Calculated properties

PET-OMat-S (machine-learned potential) gives BaPbZr2O6 (barium lead zirconium oxide) (Amm2) (+1.2% biaxial strain in the (001) plane) a V/N of 15.3 A^3/atom.
GGA-PBE predicts that chalcopyrite copper indium diselenide (at 2 GPa) has a V/N of 24.6 A^3/atom. Measurements on CuInSe2 (I-42d) at ambient pressure find a volume of 24.24 Å³/atom (diffraction).
MACE-MPA-0 (machine-learned potential) predicts that YAl3O6 (C2/m) (-1.5% biaxial strain in the (001) plane) has a V/N of 11.4 A^3/atom.
GGA-PBE predicts that smithsonite (zinc carbonate) (+3% biaxial strain in the (10-10) plane) has a V/N of 10.1 A^3/atom. In the lab, unstrained ZnCO3 (R-3c) shows a volume of 9.39 Å³/atom (diffraction).
GGA-PBE gives NiPd3Ge4 (nickel palladium germanide) (Pm) (+2.4% biaxial strain in the (001) plane) a V/N of 16.5 A^3/atom.
PBE+D2 predicts that alpha-tin (Fd-3m) has a V/N of 34.5 A^3/atom. Measurements on it find a volume of 34.19 Å³/atom (diffraction).
rVV10 gives GeSc2Se2Te2 (R3m) (+2% biaxial strain in the (0001) plane) a V/N of 27.9 A^3/atom.
GGA-PBE gives monoclinic Nb6C5 (C2/m) a V/N of 12.2 A^3/atom. Experiment gives Nb6C5 (C2/m) a volume of 12.00 Å³/atom (diffraction).
revPBE predicts that ScYN2 (P3m1) has a V/N of 15.9 A^3/atom.
WC gives AlN (P-6m2) a V/N of 9.0 A^3/atom. As measured, AlN (P63mc) has a volume of 10.43 Å³/atom (diffraction).
PW91 gives LiCaAlF6 (LiCAF) (P312) a V/N of 12.0 A^3/atom. In experiments on LiCaAlF6 (P-31c), the volume is 11.63 Å³/atom (diffraction).
CHGNet 0.3.0+D3(BJ) (machine-learned potential) predicts that 19H-silicon carbide (+1.2% biaxial strain in the (0001) plane) has a V/N of 10.4 A^3/atom. As measured, unstrained SiC (P3m1) has a volume of 10.34 Å³/atom (diffraction).
PET-OMat-S+D3(BJ) (machine-learned potential) predicts that GeS2 (germanium disulfide) (I-42d) (remark: doubtful: it relaxed to a cell whose proportions differ from the given one's by over 8%) has a V/N of 22.8 A^3/atom. Experimentally, it has a volume of 22.88 Å³/atom (diffraction).
MACE-MPA-0 (machine-learned potential) gives Zn7S6Se (Imm2) (-1% biaxial strain in the (001) plane) a V/N of 20.5 A^3/atom.
GGA-PBEsol gives PtCo3Ge2Si2 (Pm) (+1% uniaxial strain along [001]) a V/N of 12.9 A^3/atom.
rev-vdW-DF2 predicts that PtBrCl (Cc) (+1.5% biaxial strain in the (010) plane) has a V/N of 25.7 A^3/atom.